Simulation summary

With MACE-MPA-0 (machine-learned potential), we obtain for a neutral Ge-on-Mg antisite (GeMg) (14-fold site) in Ge1 Mg2 Rh4 Sn1 [P4/mmm, tetragonal] (32 atoms per supercell, pure elements as reference) a formation enthalpy of 1.04 eV.

Calculations on Au4 Bi1 In2 Sb1 [I4/mmm, tetragonal] with r²SCAN-L yield a density of states N(E) averaged over approximately E_F ± 0.4 eV of 0.421 states/eV per atom.

With HSE06, we obtain for a neutral Ti-on-Zr antisite (TiZr) (site 1 of 2) in Au2 Ti3 Zr3 [Pmm2, orthorhombic] (32-site supercell) a density of states N(E) averaged over approximately E_F ± 0.4 eV of 0.670 states/eV per atom.

Calculations on Bi1 La6 O6 Sb1 [Cm, monoclinic] with r²SCAN yield an average distance from Bi to its 21 nearest neighbors of 3.825 Å and an average distance from Sb to its 21 nearest neighbors of 3.814 Å.

With r²SCAN, we obtain for Ge at the Ga position (GeGa) in Ga1 Si1 Te4 [I-4, tetragonal] (site fraction 1/8) an energy of substitution of 0.44 eV.

With PBEsol, we obtain for Br substituting for O (3-fold site) in Pb3O4 [Pbam] (1 in 16) an energy of substitution of 2.03 eV.

With PBEsol, we obtain for the (11-20) surface of AuCoS2 [P63/mmc] (6.6 Å film) an electron affinity (EA) of 5.25 eV.

In the lab, Li2O (Fm-3m) shows an optical gap of 6.6 eV (optical absorption). With rVV10, we obtain for anticotunnite Li₂O a theoretical largest energy gap near the Fermi level of 5.787 eV and a theoretical gap between the highest occupied and lowest unoccupied levels of 5.787 eV.

Calculations on a neutral S-site vacancy (VS) (3-fold site) in Au1 S2 Sb1 [P-1, triclinic] (32 atoms per supercell, pure elements as reference) with r²SCAN (remark: doubtful: it includes the strain energy of another functional's geometry) yield a formation enthalpy of 1.60 eV.

Calculations on the (001) surface of wolframite-type FeVO4 [P2/c] (9.5 Å film) with HSE06 (remark: not the ground state) yield a largest on-site spin moment of 4.049 μB.

With PBEsol, we obtain for Fe2 Mn1 Ni3 [P4/nmm, tetragonal] a cell volume per atom of 10.7 Å^3/atom.

With MS-PBEl, we obtain for the (100) surface plane of Ag2 Ca1 Se4 Si1 [I222, orthorhombic] (7.0 Å thin film) (remark: doubtful: it includes the strain energy of another functional's geometry) a surface formation energy of 0.10 J m⁻².

Calculations on vanadium at the Ta position (site 4 of 5) in Mo1 Ta7 [Pmmm, orthorhombic] (site fraction 1/28) with HISS yield a density of states N(E) averaged over approximately E_F ± 0.4 eV of 0.877 states/eV per atom.

Calculations on Ge at the As position (GeAs) in As1 Ir4 La2 P3 [P-4m2, tetragonal] (site fraction 1/4) with r²SCAN yield a density of states N(E) averaged over approximately E_F ± 0.4 eV of 0.439 states/eV per atom.

Calculations on a (110) film of Fe3 Mn1 Pd1 Pt1 (about 8 Å thick, orientation given in the ordered crystal's axes, with titanium in place of the outermost manganese) with r²SCAN (remark: doubtful) yield a density of states N(E) averaged over approximately E_F ± 0.2 eV of 0.712 states/eV per atom, a spin polarization near the Fermi level of -52.84 % and a largest on-site spin moment of 3.600 μB.

Calculations on Cu3Au-type MnNi₃ with PBEsol+DMFT yield a largest persistent d-electron local moment in the paramagnet of 3.337 μB and a max. instantaneous d moment of 3.540 μB.

Calculations on Ga3 Pt1 Ru2 [P4/mmm, tetragonal] with PET-OMAD-S (machine-learned potential) yield a B_0 of 196 GPa.

Measurements on bulk HfO2 (phase not stated) find a band gap of 5.5 eV (bulk). Calculations on the (101) surface of HfO2 [P42/nmc] (5.8 Å film) with GW (G₀W₀@r²SCAN) yield a theoretical VBM–CBM gap of 6.73 eV.

Calculations on a neutral Si-on-Rh antisite (SiRh) in Rh3 Si1 Zr2 [R-3m, rhombohedral] (24-site supercell) with HSE06 yield a density of states N(E) averaged over approximately E_F ± 0.4 eV of 0.497 states/eV per atom.

With HISS, we obtain for Li2AgBiCl6 [R3] a theoretical largest energy gap near the Fermi level of 4.829 eV and a theoretical gap between the highest occupied and lowest unoccupied levels of 4.829 eV.

Calculations on Co at the Rh position (CoRh) in La1 Rh1 Sn2 [R-3m, rhombohedral] (site fraction 1/8) with PBEsol yield an energy of substitution of 1.15 eV.

With r²SCAN, we obtain for Ti at the Zr position (TiZr) in B1 Rh3 Zr1 [Pm-3m, cubic] (25% Ti doping) a lattice parameter a of 4.094 Å, an average bond length at the dopant site (12 nearest neighbors) of 2.860 Å and a relative variation of the volume per atom of -1.196 %.

With PBEsol, we obtain for Pb4 Sn1 Te5 [Immm, orthorhombic] a cell volume per atom of 33.0 Å^3/atom.

With HSE06, we obtain for Ca at the Sr position (CaSr) in Sb2 Sr1 Zn1 [P4/nmm, tetragonal] (site fraction 1/8) an energy of substitution of 0.30 eV.

With MACE-MPA-0 (machine-learned potential), we obtain for Au6 Cu3 Ga2 [P-1, triclinic] a formation energy per atom of -0.08 eV per atom.

Calculations on As1 Cd2 Ge2 P3 [C2, monoclinic] with r²SCAN yield a Debye temperature Θ_D from the average sound velocity of 322.0 K.

Calculations on neutral Xe at an interstitial site (Xeᵢ) in Ba1 O3 Pb1 [Imma, orthorhombic] (30-site supercell) with LDA yield a theoretical gap between the highest occupied and lowest unoccupied levels of 0.000 eV.

Calculations on Mo at the W position (MoW) in Al1 O4 W1 [Cmmm, orthorhombic] (site fraction 1/4) with PBEsol (remark: doubtful: the cell's symmetry or starting geometry may have kept it from a lower structure) yield an energy of substitution of 0.41 eV.

Calculations on Al at the Pt position (AlPt) in Br2 I2 Pt1 [P-1, triclinic] (site fraction 1/6) with rVV10 yield a lattice parameter a of 6.892 Å, a b-axis length of 7.122 Å, a lattice parameter c of 7.066 Å, an average bond length at the dopant site (6 nearest neighbors) of 2.776 Å and a relative variation of the volume per atom of 0.170 %.

Calculations on VSb2Se4 [P-1] with vdW-DF-C09 yield a density of states N(E) averaged over approximately E_F ± 0.4 eV of 0.497 states/eV per atom, a spin polarization near the Fermi level of 72.53 % and a largest on-site spin moment of 2.599 μB.

Calculations on Ca1 Cl4 I2 Rb1 V1 [C2, monoclinic] with r²SCAN yield a density of 3.074 g cm⁻³, an average nearest-neighbour interatomic distance of 2.622 Å, a lattice parameter a of 7.165 Å, a b-axis length of 11.66 Å, a lattice parameter c of 7.457 Å and a β angle of the conventional unit cell of 97.47 degrees.

Calculations on the (100) surface plane of Br2 Cl4 Cs2 Ir1 [I4/mmm, tetragonal] (11.1 Å thin film) with HSE06 (remark: doubtful) yield an electron affinity (EA) of 6.12 eV.